First-principles data

Formula	Symmetry	Case	lab value	Theory	Remark	Result
tetragonal Fe2In2CSe	P4mm	+0.8% (001) biaxial strain	-	GGA-PBEsol	-	near-Fermi-level density of states (DOS, window half-width ≈ 0.2 eV) 0.533 states/eV per atom; E_strain 1.414 meV/atom; average of the two in-plane principal stresses (tension taken as positive) 1.682 GPa
trigonal ordered Mg0.125Cd0.875S0.75Se0.25	P3m1	-	-	GGA-PBEsol	-	volume per atom 25.4 A^3/atom
WVP2I2	P-6m2	-	-	DFT-LDA	-	volume per atom 20.2 A^3/atom
monoclinic TaZrTi2Si4	Pm	-	-	PET-OMat-S (machine-learned potential)	-	lowest optical-branch frequency at the BZ center (negative for an imaginary mode) 135.4 cm-1
tetragonal ordered Mg0.5Zn0.5O	P-4m2	-	Mg0.5Zn0.5O (alloy, P63mc): band gap = 4.5 eV (film)	PBEsol0	-	calculated minimum vertical band gap 4.419 eV
monoclinic SnHfSr2O6	C2/m	P = 4 GPa	-	mBJ	doubtful	hole conductivity effective mass (directional harmonic mean) 2.342 m₀
orthorhombic ZrHf3C3N	Pmmm	-	-	DFT-LDA	-	near-Fermi-level density of states (DOS, window half-width ≈ 0.2 eV) 0.186 states/eV per atom
rhombohedral SbFeO3	R3c	-	-	revTPSS	-	magnetization M 0.00 μB per atom
half-Heusler SnAuSc	-	-	-	rev-vdW-DF2	-	calculated minimum vertical band gap 1.355 eV
In2GaAlS6	Cm	+2% biaxial strain in the (010) plane	-	GGA-PBEsol	-	conduction-band effective mass 0.49 m₀
GaAlAsP	Cm	+1.5% uniaxial strain along [100]	-	PBE+D4	-	calculated band gap 1.45 eV
monoclinic ordered Pt2Ge0.25Si0.75	P2/m	+1% (001) biaxial strain	-	DFT-LDA	-	near-Fermi-level density of states (DOS, window half-width ≈ 0.4 eV) 0.277 states/eV per atom